Q: What does r²SCAN give for rutile tungsten dioxide in P42/mnm, no. 136 (+0.5% biaxial strain in the (100) plane)?
A: The volume is 11.1 Å³/atom.
Experimentally, unstrained WO2 (P21/c) has a volume of 11.09 Å³/atom (diffraction).

Q: What does GGA-PBEsol give for Co3PtV2 in C2, no. 5?
A: The energy of formation is -0.22 eV/atom.

Task: estimate the r²SCAN result for MnNbO3 in R-3c (spins alternating (0001) planes).
Answer: net moment 0.00 μB/atom

Q: What does HSE give for brookite TiO2 in Pbca (+0.75% uniaxial strain along [100])?
A: The theoretical smallest direct gap is 3.780 eV.
Experimentally, unstrained TiO2 (brookite, Pbca) has a band gap of 3.0 eV.

Task: estimate the HSE result for As3Hf8Ni4P in Cm, no. 8.
Answer: density of states within about 0.4 eV of the Fermi level 0.434 states/eV per atom

Task: estimate the GGA-PBEsol result for Zr3Pt2Si4 in C2/m (+0.75% biaxial strain in the (010) plane).
Answer: volume 16.6 Å³/atom

Q: What does PBEsol+DMFT give for NiSiV in Pnma, no. 62?
A: The largest lasting moment of a d shell in the paramagnet is 0.348 μB, the largest instantaneous moment of a d shell is 1.924 μB and the mass enhancement of the quasiparticles is 1.359.

Q: What does EV93 give for AsGaHNa in P63mc, no. 186?
A: The mean electronic relative permittivity is 7.272 and the long-wavelength refractive index (mean over directions) is 2.697.

Q: What does GGA-PBEsol give for Al3Cu3ScZr2 in Amm2, no. 38?
A: The density of states within about 0.2 eV of the Fermi level is 0.577 states/eV per atom.

Task: estimate the r2SCAN+D3(BJ) result for S4Se2Ta2W in P-6m2, no. 187 (-4.5% biaxial strain in the (0001) plane, other dimensions held).
Answer: mean distance to the nearest neighbour 2.455 Å, shortest distance from Ta to its first shell of neighbours 2.428 Å and longest distance from Ta to its first shell of neighbours 2.432 Å

Q: What does r²SCAN give for tetragonal CaTiO3 in I4/mcm (-2.25% uniaxial strain along [001])?
A: The volume is 11.2 Å³/atom.
As measured, unstrained CaTiO3 (I4/mcm) has a volume of 11.76 Å³/atom (298 K, diffraction).

Q: What does PET-OMAD-S (machine-learned potential) give for Cu2O2Se2SiZn in Fmm2, no. 42 (at 8 GPa)?
A: The volume is 14.2 Å³/atom.

Q: What does HSE give for GaI4Na3 in I4/mmm, no. 139 (+1.5% uniaxial strain along [110])?
A: The theoretical band gap is 2.75 eV.

Task: estimate the GGA-PBEsol result for Lu2NbO7Sc in Cmcm, no. 63.
Answer: volume 12.0 Å³/atom

Task: estimate the HSE result for hexagonal Al4C4Si.
Answer: volume 11.1 Å³/atom
When it is measured, the volume is 11.20 Å³/atom (298 K, diffraction).

Task: estimate the r²SCAN result for Ir3Te2 in R32, no. 155.
Answer: mean distance to the nearest neighbour 2.591 Å, lattice constant a 6.611 Å, lattice constant c 7.960 Å and mean distance from the Ir site to its 8 nearest neighbours 2.736 Å

Q: What does GGA-PBEsol give for BaHfO6SrV in F-43m, no. 216 (spins alternating (111) planes)?
A: The net moment is 0.00 μB/atom.

Task: estimate the DFT-LDA result for S8Si3Zr in C2/m, no. 12 (remark: doubtful: it includes the strain energy of another functional's geometry).
Answer: energy relative to the P-3m1 order 0.918 meV/atom

Q: What does HSE give for BiCd2Cs2P in P4mm, no. 99 (on the lattice of Cs2Cd2AsBi) (remark: doubtful)?
A: The theoretical smallest direct gap is 0.426 eV.

Task: estimate the PET-MAD-S 1.6+D3(BJ) (machine-learned potential) result for C10H8Br2F2N2Pt in P-1, no. 2 (at 0.5 GPa).
Answer: volume 11.7 Å³/atom

Task: estimate the r²SCAN result for Ag3HfS4Tl in P-43m, no. 215 (remark: doubtful: two programs disagree under PBEsol).
Answer: transverse speed of sound in a polycrystal 0.897 km/s and elastic Debye temperature 101.0 K

Q: What does PET-MAD-S 1.6 (machine-learned potential) give for Mg2Ge2NSb3 in C2?
A: The bulk modulus is 52 GPa.

Task: estimate the HSE result for GePd2 in P4/nmm, no. 129 (remark: doubtful: it includes the strain energy of another functional's geometry).
Answer: energy relative to the P-62m structure 63.53 meV/atom

Task: estimate the MACE-MPA-0 (machine-learned potential) result for RuSZr6 in P-1, no. 2 (remark: without LO-TO splitting).
Answer: top optical phonon 403 cm-1